{"formula": "Sc2InAlN4", "sg": "P4/mmm", "xc": "PBE", "calculated smallest direct gap [eV]": 0.863}
{"formula": "LiNbO3-type ZnGeO3", "sg": "R3c", "xc": "PBE", "calculated smallest direct gap [eV]": 1.765}
{"formula": "ordered LiGa0.5Al0.5O2", "sg": "C2/m", "case": "under biaxial strain of -1% in the (001) plane", "xc": "PBE0@PBE", "calculated smallest direct gap [eV]": 7.269}
{"formula": "ordered Ga0.75Al0.25N", "sg": "P3m1", "xc": "GW (G₀W₀@PBEsol)", "calculated smallest direct gap [eV]": 3.817, "measured": "Ga0.75Al0.25N (alloy, P63mc): band gap = 3.95 eV (film, 106 nm, 300 K, spectroscopic ellipsometry)"}
{"formula": "Y2GaN3", "sg": "I4/mmm", "xc": "PBE0@PBE", "calculated smallest direct gap [eV]": 2.601}
{"formula": "HYO2", "sg": "Pmn21", "xc": "HSE06@PBE", "calculated smallest direct gap [eV]": 6.650}
{"formula": "Cu2WS4", "case": "sheet, +1% uniaxial strain in its plane, at right angles to a shortest lattice vector", "xc": "PW91+U", "calculated smallest direct gap [eV]": 2.031}
{"formula": "ilmenite CdTiO3", "sg": "R-3", "case": "under biaxial strain of -2% in the (0001) plane", "xc": "HSE06", "calculated smallest direct gap [eV]": 4.747, "measured": "CdTiO3 (R-3): band gap = 4.03 eV (film, 174.85 nm, UV-Vis transmission)"}
{"formula": "ordered Ge0.5Si0.5C", "sg": "P-6m2", "case": "ε_[0001] = -0.5%, uniaxial", "xc": "vdW-DF-cx", "calculated smallest direct gap [eV]": 1.371}
{"formula": "In3PAs2", "sg": "Pmm2", "case": "under biaxial strain of -1% in the (001) plane", "xc": "HSE06", "calculated smallest direct gap [eV]": 0.678, "measured": "unstrained In3PAs2 (alloy, F-43m): band gap = 0.7 eV (0 K, transmission edge and photoluminescence)"}
{"formula": "YSc2In3N6", "sg": "Cm", "xc": "r2SCAN", "calculated smallest direct gap [eV]": 1.519}
{"formula": "Nb2O5", "sg": "Cmmm", "xc": "PBE0+D3(BJ)", "calculated smallest direct gap [eV]": 4.272, "measured": "Nb2O5 (orthorhombic T-phase, Pbam): band gap = 3.42 eV (powder, UV-vis spectroscopy)"}
{"formula": "zinc blende Si0.5Ge0.5", "case": "under biaxial strain of -1.5% in the (001) plane", "xc": "GW (G₀W₀@PBE)", "calculated smallest direct gap [eV]": 2.467}
{"formula": "α-GeTe", "sg": "R3m", "xc": "HSE06@PBE", "calculated smallest direct gap [eV]": 0.750}
{"formula": "ordered Ge0.5Si0.5O2", "sg": "Imm2", "case": "P = 5 GPa", "xc": "revPBE", "calculated smallest direct gap [eV]": 4.535}
{"formula": "CdF2", "sg": "P42/mnm", "xc": "PBE+D4", "calculated smallest direct gap [eV]": 2.853, "measured": "CdF2 (Fm-3m): smallest direct gap = 8.4 eV"}
{"formula": "PbS", "sg": "Fm-3m", "case": "on the lattice of PbSe", "xc": "GW (G₀W₀@PBE)", "calculated smallest direct gap [eV]": 0.969, "measured": "unstrained PbS (rocksalt, Fm-3m): smallest direct gap = 0.41 eV (300 K, direct)"}
{"formula": "MgCdZnTe3", "sg": "P3m1", "case": "under biaxial strain of +1% in the (0001) plane", "xc": "HSE06@PBE", "calculated smallest direct gap [eV]": 1.653}
{"formula": "ordered W0.5Mo0.5S1.75Se0.25", "sg": "Pm", "case": "under biaxial strain of -2.4% in the (001) plane", "xc": "HSE06@PBE", "calculated smallest direct gap [eV]": 1.766}
{"formula": "ordered W0.5Mo0.5Se2", "sg": "P-6m2", "case": "under biaxial strain of -1.2% in the (0001) plane", "xc": "vdW-DF-cx", "calculated smallest direct gap [eV]": 1.465, "measured": "unstrained W0.5Mo0.5Se2 (alloy, P63/mmc): smallest direct gap = 1.56 eV (optical absorption at room temperature)"}
{"formula": "GeO2", "sg": "I41/amd", "xc": "HSE03", "calculated smallest direct gap [eV]": 4.606, "measured": "GeO2 (rutile, P42/mnm): band gap = 4.68 eV (10 K, optical absorption)"}
{"formula": "ordered CdS0.375Se0.625", "sg": "P2/m", "xc": "HSEsol", "calculated smallest direct gap [eV]": 0.444}
{"formula": "SnSi4C5", "sg": "P3m1", "case": "+3.38% shear strain between [1-100] and [11-20]", "xc": "HSE06@PBE", "calculated smallest direct gap [eV]": 3.254}
{"formula": "ordered Mg0.5Zn0.5O", "sg": "R-3m", "xc": "GW (G₀W₀@PBE)", "calculated smallest direct gap [eV]": 4.583, "measured": "Mg0.5Zn0.5O (alloy, P63mc): band gap = 4.5 eV (film)"}
{"formula": "Ba2PbGeF12", "sg": "C2/m", "case": "ε_[010] = -4.5%, uniaxial", "xc": "PW91", "calculated smallest direct gap [eV]": 2.595}
{"formula": "InScZnO4", "sg": "R3m", "case": "ε_[1-100] = -3%, uniaxial", "xc": "HSE06", "calculated smallest direct gap [eV]": 3.437}
{"formula": "CdCl2", "sg": "R-3m", "case": "ε_[11-20] = +2%, uniaxial", "xc": "r2SCAN", "calculated smallest direct gap [eV]": 3.986, "measured": "unstrained CdCl2 (R-3m): band gap = 6.4 eV (single crystal, near-normal-incidence reflectance)"}
{"formula": "CaCO3", "sg": "Pnma", "xc": "HSE06@PBE", "calculated smallest direct gap [eV]": 6.929}
{"formula": "FeSi-type RuGe", "case": "under biaxial strain of +1% in the (111) plane", "xc": "GW (G₀W₀@PBE)", "remark": "doubtful: the step to a band edge, which was taken from another method's bands, may not hold here", "calculated smallest direct gap [eV]": 0.338, "measured": "unstrained RuGe (B20 cubic, P213): band gap = 0.15 eV (ceramic, electrical resistivity)"}
{"formula": "LaSbO3", "sg": "P21/m", "case": "cell parameters taken from LaAsO3", "xc": "HSE06", "calculated smallest direct gap [eV]": 2.039}
{"formula": "Pb2AlNbO6", "sg": "P4/mmm", "case": "under biaxial strain of +3.6% in the (110) plane", "xc": "PBE0@PBE", "calculated smallest direct gap [eV]": 3.271}
{"formula": "PbTiO3", "sg": "R3m", "xc": "PBEsol0", "calculated smallest direct gap [eV]": 4.110}